We ran r2SCAN+U on MnVO4 (space group Imma) and found that its D_calc is 4.46 g/cm^3.
When boehmite (AlO(OH)) (space group Cmc2₁, no. 36) is calculated with r2SCAN+D4, the ΔEf is -2.53 eV per atom. When it is measured, the formation enthalpy is -996.1 kJ/mol (calorimetry).
We ran PBEsol+DMFT at 600 K on Rb3Ru2O8 (space group R-3m) (double counting: following, kelvin: 600) and found that its magnetic-ion character at the poorer band edge in DMFT, set to 0 if gapless or if a wide band determines the gap is 0.0 %.
We ran r2SCAN meta-GGA on K₂CuOsO₆ (space group I4/mmm, no. 139) and found that its net magnetic moment μ is 0.00 μB/atom.
We ran r2SCAN+rVV10 on KHCO3 (space group P-1) and found that its D_calc is 2.28 g/cm^3 and its energy of cohesion is 4.92 eV per atom.
When Fe₂OF₄·4H₂O (space group C2/m, no. 12) is calculated with r2SCAN+U+rVV10, the theoretical minimum direct band gap is 3.57 eV.
When Cs₂MgSnPo₄ (space group I-42m, no. 121) is calculated with HSE06 hybrid DFT, the theoretical minimum direct band gap is 1.75 eV.
When HgOs₃O₉ (space group P6/mmm, no. 191) is calculated with r2SCAN meta-GGA, the D_calc is 8.90 g/cm^3, the energy of cohesion is 4.88 eV per atom and the D(EF) is 0.417 per eV per atom.
When Be₆O₃(BO₃)₂ (space group C2/c, no. 15) is calculated with r2SCAN meta-GGA, the net magnetic moment μ is 0.00 μB/atom.
We ran PBEsol+DMFT at 600 K, paramagnetic on double perovskite La₂CoPtO₆ and found that its maximum root-mean-square z component of the instantaneous local moment in DMFT is 2.85 μB, its maximum single-axis long-lived local moment of the paramagnetic phase from DMFT is 2.8 μB and its PM-phase electronic gap within DMFT is 2.1 eV.
When TiGeSiO₆ (space group Ima2, no. 46) is calculated with HSE06 hybrid DFT, the ΔEf is -2.58 eV per atom.
When KCrO₂ (space group R3m, no. 160) is calculated with GGA-PBE, the maximum magnetic moment on an individual atom is 2.39 μB, the magnetization is 0.00 T and the energetic preference for ferromagnetism over the lowest-lying alternative ordering is -30 meV per magnetic atom.